Calculated properties

Pt3CoSi4 (platinum cobalt silicide) in P21/m, no. 11 by PBE (remark: doubtful: it includes the strain energy of another functional's geometry) -> E_f -0.62 eV/atom
L10 NiCu in P4/mmm, no. 123 by r2SCAN (remark: doubtful: it includes the strain energy of another functional's geometry) -> E_f 0.09 eV/atom
CaFI in P63/mmc, no. 194 by PBE -> E_f -2.68 eV/atom
titanium monosilicide in Cmmm, no. 65 by PBE -> E_f -0.53 eV/atom; vs measured: TiSi (Pnma): formation enthalpy -39.2 kcal/mol (298 K)
Sn2CuO3 (tin copper oxide) in P4/nmm, no. 129, ultrathin sheet, 1 monolayer by rev-vdW-DF2 -> E_f -1.11 eV/atom
Tl2ZnI2Cl2 in P21, no. 4 by PBE -> E_f -0.95 eV/atom
rock-salt lead selenide by PBEsol -> E_f -0.54 eV/atom; vs measured: formation enthalpy -24.6 kcal/mol (clausthalite)
intermetallic Fe4Ni in I4/mmm, no. 139 by PBE -> E_f 0.02 eV/atom
FeSi-type PdAl by SevenNet-l3i5 (machine-learned potential) -> E_f -0.92 eV/atom; vs measured: PdAl (phase not stated): formation enthalpy -39 kcal/mol, or -0.846 eV/atom (298 K)
Li3AlGa2O6 (lithium aluminum gallium oxide) in C2/m, no. 12 by MACE-MPA-0 (machine-learned potential) -> E_f -2.17 eV/atom
beta-germanium nitride by PBEsol (remark: doubtful) -> E_f -0.16 eV/atom; vs measured: Ge3N4 (phase not stated): formation enthalpy -15.1 kcal/mol (298 K)
CsRbTi4C2P2 in I4mm, no. 107 by PET-OMat-S (machine-learned potential) -> E_f -0.43 eV/atom
B2 cesium chloride by PET-OMat-S (machine-learned potential) -> E_f -2.08 eV/atom; vs measured: formation enthalpy -443.1 kJ/mol (298.15 K, evaluated thermochemical data)
In2Al3GaN6 (indium aluminum gallium nitride) in P1, no. 1 by SevenNet-0 (machine-learned potential) -> E_f -0.78 eV/atom
KNaMn2Fe2As4 in Cmm2 by r2SCAN (remark: doubtful: it includes the strain energy of another functional's geometry) -> E_f -0.28 eV/atom
WMoS4 in Pmma, sheet, 1 layer by LDA (remark: doubtful: it includes the strain energy of another functional's geometry) -> E_f -1.03 eV/atom
W2SSe2Te in Cm, no. 8, ultrathin sheet, 1 monolayer by PET-OMat-S (machine-learned potential) (remark: doubtful: it includes the strain energy of another functional's geometry) -> E_f -0.48 eV/atom
Mg3P2 in P-3m1 by PBEsol -> E_f -0.65 eV/atom; vs measured: Mg3P2 (cubic, Ia-3): formation enthalpy -466 kJ/mol
Ga6AlInP8 (gallium aluminum indium phosphide) in Pm, no. 6 by r2SCAN (remark: doubtful: it includes the strain energy of another functional's geometry) -> E_f -0.51 eV/atom
Li2LuCl5 (lithium lutetium chloride) in I4/m, no. 87 by RPBE (remark: doubtful: it includes the strain energy of another functional's geometry) -> E_f -1.88 eV/atom
SnGeBiSb3Se8, ultrathin sheet by LDA -> E_f -0.21 eV/atom
intermetallic AuAg3 in C2/m, no. 12 by MACE-MPA-0 (machine-learned potential) -> E_f -0.03 eV/atom
wurtzite indium phosphide in P63mc, no. 186 by PBE+D3 -> E_f -0.25 eV/atom; vs measured: InP (F-43m): formation enthalpy -88.7 kJ/mol, or -0.46 eV/atom (298 K)
intermetallic TiW3 in Cmmm, no. 65 by PBEsol -> E_f -0.04 eV/atom